First-principles data

crystal; symmetry; experiment; theory; remark; result
wurtzite aluminum monophosphide; P63mc; -; WC; -; "VRH shear modulus G 44.09 GPa; Hill-averaged Young's modulus 113.2 GPa; c11 152.5 GPa; c12 61.64 GPa; c13 46.33 GPa"
Ba2NbO6Sn; P4/mmm; -; MACE-MPA-0 (machine-learned potential); -; "VRH shear modulus G 74.51 GPa; Hill-averaged Young's modulus 181.9 GPa; c11 221.6 GPa; c12 58.55 GPa; c13 52.48 GPa; c33 207.2 GPa"
CoCrFe2; I4/mmm; -; MACE-MPA-0 (machine-learned potential); -; "VRH shear modulus G 52.58 GPa; Hill-averaged Young's modulus 136.9 GPa; νH 0.302; vL (polycrystal) 4.720 km s⁻¹; transverse wave speed cT in a polycrystalline solid 2.515 km s⁻¹; ΘD (elastic) 374.8 K"
HfMg2Si2Zr; P-3m1; -; SevenNet-l3i5 (machine-learned potential); -; "VRH shear modulus G 23.09 GPa; Hill-averaged Young's modulus 63.21 GPa; c11 101.2 GPa; c12 81.44 GPa; c13 58.92 GPa; c33 119.6 GPa"
GePt3Si3Zr; Pm; -; PET-OMAD-S (machine-learned potential); -; "VRH shear modulus G 47.00 GPa; Hill-averaged Young's modulus 127.6 GPa; νH 0.358; vL (polycrystal) 4.394 km s⁻¹; transverse wave speed cT in a polycrystalline solid 2.067 km s⁻¹; ΘD (elastic) 276.5 K"
GeNi3Pd3Si2; Pm; -; PET-OMat-S (machine-learned potential); -; "VRH shear modulus G 52.29 GPa; Hill-averaged Young's modulus 142.1 GPa"
HfTi3C2N2; Pmm2; -; PET-OMAD-S (machine-learned potential); -; "VRH shear modulus G 175.7 GPa; Hill-averaged Young's modulus 428.0 GPa; νH 0.218; vL (polycrystal) 8.002 km s⁻¹; transverse wave speed cT in a polycrystalline solid 4.804 km s⁻¹; ΘD (elastic) 729.4 K"
MoP4TaV2; P-6m2; -; MACE-MPA-0 (machine-learned potential); -; "VRH shear modulus G 128.3 GPa; Hill-averaged Young's modulus 320.2 GPa; c11 339.6 GPa; c12 126.5 GPa; c13 147.4 GPa; c33 392.3 GPa"
altaite (lead monotelluride); -; shear modulus 22 GPa (cubic, polycrystal, 293 K), Young's modulus 58 GPa, C11 107.2 GPa (single crystal, 298 K, adiabatic), C12 7.64 GPa (altaite, 298 K), C44 13.43 GPa (altaite, 298 K); PBEsol; -; "VRH shear modulus G 27.57 GPa; Hill-averaged Young's modulus 68.74 GPa; c11 126.9 GPa; c12 4.34 GPa; c44 15.08 GPa"
AlGaNSb; Pmm2; -; PET-MAD-S 1.6 (machine-learned potential); -; "VRH shear modulus G 36.98 GPa; Hill-averaged Young's modulus 96.56 GPa; νH 0.305; vL (polycrystal) 4.998 km s⁻¹; transverse wave speed cT in a polycrystalline solid 2.645 km s⁻¹; ΘD (elastic) 334.3 K"
YCo4Al8; I4/mmm; -; PET-OMat-S (machine-learned potential); -; "VRH shear modulus G 81.48 GPa; Hill-averaged Young's modulus 201.3 GPa; c11 272.6 GPa; c12 66.82 GPa; c13 49.81 GPa; c33 263.5 GPa"
YSc4N5; I4/m; -; PBEsol; doubtful; "VRH shear modulus G 152.1 GPa; Hill-averaged Young's modulus 364.1 GPa; c11 404.8 GPa; c12 99.69 GPa; c13 99.30 GPa; c33 393.9 GPa"
N2OTi2; Cmc21; -; PBE; -; "VRH shear modulus G 29.43 GPa; Hill-averaged Young's modulus 80.44 GPa; νH 0.367; vL (polycrystal) 7.093 km s⁻¹; transverse wave speed cT in a polycrystalline solid 3.253 km s⁻¹"
C2InTa; P63mc; -; PET-OMat-S+D3(BJ) (machine-learned potential); -; "VRH shear modulus G 44.06 GPa; Hill-averaged Young's modulus 120.4 GPa; c11 240.7 GPa; c12 148.6 GPa; c13 91.30 GPa; c33 219.9 GPa"
CdPb2S3; P-3m1; -; MACE-MPA-0 (machine-learned potential); -; "VRH shear modulus G 20.00 GPa; Hill-averaged Young's modulus 53.65 GPa; c11 76.68 GPa; c12 45.95 GPa; c13 44.49 GPa; c33 83.90 GPa"
MgI2 (magnesium diiodide); R-3m; -; PET-MAD-S 1.6+D3(BJ) (machine-learned potential); -; "VRH shear modulus G 11.39 GPa; Hill-averaged Young's modulus 28.23 GPa; c11 50.67 GPa; c12 12.63 GPa; c13 5.17 GPa; c33 25.97 GPa"
fcc calcium metal; -; shear modulus 7.38 GPa (348 K), Young's modulus 20.6 GPa, C11 28 GPa, C12 18.2 GPa, C44 14 GPa (single crystal), Poisson's ratio 0.31 (fcc, polycrystal); PET-MAD-S 1.6 (machine-learned potential); -; "VRH shear modulus G 10.81 GPa; Hill-averaged Young's modulus 26.94 GPa; c11 23.94 GPa; c12 14.57 GPa; c44 18.72 GPa; νH 0.246"
C2Mo3N4Zr3; P3m1; -; PET-MAD-S 1.6 (machine-learned potential); -; "VRH shear modulus G 150.0 GPa; Hill-averaged Young's modulus 377.5 GPa; c11 411.6 GPa; c12 133.6 GPa; c13 186.7 GPa; c33 544.9 GPa"
ordered Mg0.4Zn0.6O; Cm; -; rigid-ion Morse (force field); -; "VRH shear modulus G 34.62 GPa; Hill-averaged Young's modulus 95.88 GPa"
In2Ga2SiO8; C2/m; -; SevenNet-0 (machine-learned potential); -; "VRH shear modulus G 57.83 GPa; Hill-averaged Young's modulus 154.1 GPa; νH 0.332; vL (polycrystal) 6.545 km s⁻¹; transverse wave speed cT in a polycrystalline solid 3.282 km s⁻¹; ΘD (elastic) 472.3 K"
Al2GaInO6; R3; -; MACE-MPA-0 (machine-learned potential); -; "VRH shear modulus G 94.84 GPa; Hill-averaged Young's modulus 244.9 GPa; c11 356.9 GPa; c12 149.6 GPa; c13 108.5 GPa; c33 319.1 GPa"
Cr2Mo5; Fmmm; -; MACE-MPA-0 (machine-learned potential); -; "VRH shear modulus G 119.6 GPa; Hill-averaged Young's modulus 316.7 GPa"
Ag2NbO6Ta; R3; -; SevenNet-l3i5 (machine-learned potential); -; "VRH shear modulus G 22.13 GPa; Hill-averaged Young's modulus 62.78 GPa; c11 185.5 GPa; c12 111.7 GPa; c13 93.60 GPa; c33 187.5 GPa"
B1 lead sulphide; -; shear modulus 34.3 GPa (isotropic-solid value), Young's modulus 84 GPa (cubic, 293 K, polycrystal average from single-crystal data), C11 126.1 GPa (rock salt, 300 K), C12 29.8 GPa (300 K), C44 24.8 GPa (cubic), Poisson's ratio 0.28 (rock salt, ultrasonic sound velocity); MS2; -; "VRH shear modulus G 32.02 GPa; Hill-averaged Young's modulus 81.43 GPa; c11 144.7 GPa; c12 16.77 GPa; c44 19.36 GPa; νH 0.272"